At the PBE level, BaSrHfTiO6 (Pmmm) (+0.75% uniaxial strain along [001]) shows an a of 4.103 Å, a b-axis length of 5.752 Å, a unit-cell parameter c of 5.810 Å, a density of 6.628 g/cm3, a mean nearest-neighbor separation of 2.184 Å and a shortest Ti–X distance (X in the first shell) of 1.987 Å.

Experimentally, unstrained Sr2RuO4 (I4/mmm) has a = 3.87, c = 12.74 Å. Experimentally, unstrained Sr2RuO4 (K2NiF4 type, I4/mmm) has a density of 5.911 g/cm³. At the PBEsol level, K2NiF4-type Sr2RuO4 (ε_biax = -1.5% in the (001) plane) shows an a of 3.773 Å, a unit-cell parameter c of 12.80 Å, a density of 6.200 g/cm3, a mean nearest-neighbor separation of 2.096 Å, a shortest Sr–X distance (X in the first shell) of 2.424 Å and a distance from strontium to the furthest atom in its first coordination sphere of 2.676 Å.

At the PBEsol level, tetragonal ordered W0.25Mo0.75 (P4/mmm) shows an a of 3.134 Å, a unit-cell parameter c of 6.275 Å, a density of 12.71 g/cm3, a mean nearest-neighbor separation of 2.714 Å, a shortest W–X distance (X in the first shell) of 2.718 Å and a distance from tungsten to the furthest atom in its first coordination sphere of 2.718 Å.

According to PBE, monoclinic B4AlSbAs4 (Cm) has an a of 18.73 Å, a b-axis length of 3.577 Å, a unit-cell parameter c of 5.135 Å, a density of 4.928 g/cm3, a mean nearest-neighbor separation of 2.143 Å and an angle between the a and c axes of the conventional cell of 105.7 degrees.

At the PBE+U level, BaBi2Co2O7 (C2) shows an a of 10.18 Å, a b-axis length of 5.425 Å, a unit-cell parameter c of 8.541 Å and an angle between the a and c axes of the conventional cell of 113.8 degrees.

As measured, unstrained CaS (Fm-3m) has a = 5.695 Å (powder, 298 K). As measured, unstrained CaS (cubic, Fm-3m) has a density of 2.6 g/cm³. At the PBE level, B1 CaS (ε_biax = +2.4% in the (111) plane) shows an a of 5.771 Å, a density of 2.495 g/cm3, a mean nearest-neighbor separation of 2.886 Å, a shortest S–X distance (X in the first shell) of 2.886 Å, a distance from sulfur to the furthest atom in its first coordination sphere of 2.886 Å and a relative change in the (111) interplanar spacing of -1.642 %.

When AuAl (distorted MnP (B31) type, P21/m) is measured, the density is 11 g/cm³ (X-ray density, Guinier X-ray diffraction). At the r²SCAN level, rhombohedral AuAl (R-3m) shows an a of 3.098 Å, a unit-cell parameter c of 12.12 Å, a density of 11.07 g/cm3 and a mean nearest-neighbor separation of 2.698 Å.

At the PBEsol level, tetragonal ScCu2InS4 (I-4) shows an a of 5.445 Å, a unit-cell parameter c of 11.11 Å, a density of 4.188 g/cm3, a mean nearest-neighbor separation of 2.334 Å, a shortest S–X distance (X in the first shell) of 2.292 Å and a distance from sulfur to the furthest atom in its first coordination sphere of 2.473 Å.